DFT results

TaW$_{3}$C$_{2}$ (space group P6$_{3}$/mmc), (10-10) in-plane biaxial strain of -1.5%
functional: PBEsol
length of lattice vector a: 3.029 Å
c-axis lattice parameter: 19.28 Å
calculated density: 16.67 g/cm^3
average nearest-neighbor distance ⟨d$_{NN}$⟩: 2.224 Å
minimum first-shell coordination distance d$_{min}$ of C: 2.079 Å
longest C bond length in the first coordination shell: 2.180 Å

MgNi$_{2}$P (space group Pnma), under uniaxial strain of -1% in the [001] direction
functional: PBEsol
atomic volume: 12 A^3/atom

GaAl$_{2}$N$_{3}$ (space group Cm), Cm ordering, 50% unlike pairs
functional: PBEsol
ΔH$_{f}$: -1.2 eV atom⁻¹

ordered Sn$_{0.25}$Si$_{0.75}$C (space group P-43m)
functional: GW (G0W0 from PBE)
computed electronic band gap: 2.5 eV

ZrGeO4 (space group Pmn21)
functional: rigid-ion Morse (force field)
wavenumber of the lowest-lying optical phonon at the Brillouin zone centre (negative if imaginary): 95.44 cm⁻¹

W4S7Te (space group P3m1), +1.5% uniaxial strain along [11-20]
functional: PBE+D3(BJ)
length of lattice vector a: 3.198 Å
c-axis lattice parameter: 24.62 Å
calculated density: 8.207 g/cm^3
average nearest-neighbor distance ⟨d$_{NN}$⟩: 2.433 Å
minimum first-shell coordination distance d$_{min}$ of W: 2.397 Å
longest W bond length in the first coordination shell: 2.710 Å

Pb$_{2}$Ga$_{2}$Te$_{5}$ (space group P-3m1)
functional: SCAN
remark: doubtful: it includes the strain energy of another functional's geometry
ΔH$_{f}$: -0.2 eV atom⁻¹

TaSbI (space group P-6m2)
functional: PW91
density of states within about 0.4 eV of the Fermi energy: 0.752 states/eV per atom

ScSr$_{2}$NbO$_{6}$ (space group P4/mmm)
functional: MACE-MPA-0 (machine-learned potential)
atomic volume: 14 A^3/atom

layered hexagonal AlN (space group P63/mmc), +1.5% biaxial strain in the (10-10) plane
functional: PBE
atomic volume: 10 A^3/atom
experiment: unstrained AlN (P63mc): volume = 10.43 Å³/atom (diffraction)

Zr$_{3}$S$_{4}$Se$_{2}$ (space group P-3m1)
functional: rVV10
remark: without LO-TO splitting
highest-frequency Γ mode without LO–TO splitting: 321 cm⁻¹

HfSSe (space group P-3m1), P-3m1 ordering, 12% unlike pairs
functional: r2SCAN
computed electronic band gap: 0.4 eV